With MACE-MPA-0 (machine-learned potential), we obtain for ruthenium dioxide [No. 136] (-1.2% biaxial strain in the (001) plane) an average volume per atom of 11 Å³/atom. Experimentally, unstrained RuO2 (P42/mnm) has a volume of 10.45 Å³/atom (diffraction). With GGA-PBEsol, we obtain for zinc sulfide [No. 186] (+1.5% biaxial strain in the (0001) plane) an average volume per atom of 20 Å³/atom. In experiments on unstrained ZnS (4-layer polytype, P63mc), the volume is 19.81 Å³/atom (diffraction). Calculations on AlInN2 [No. 8] (+0.75% biaxial strain in the (001) plane) with r²SCAN yield an average volume per atom of 13 Å³/atom. With GGA-PBE, we obtain for Pr5Ni6In11 [No. 65] an average volume per atom of 22 Å³/atom. Experimentally, it has a volume of 21.25 Å³/atom (diffraction).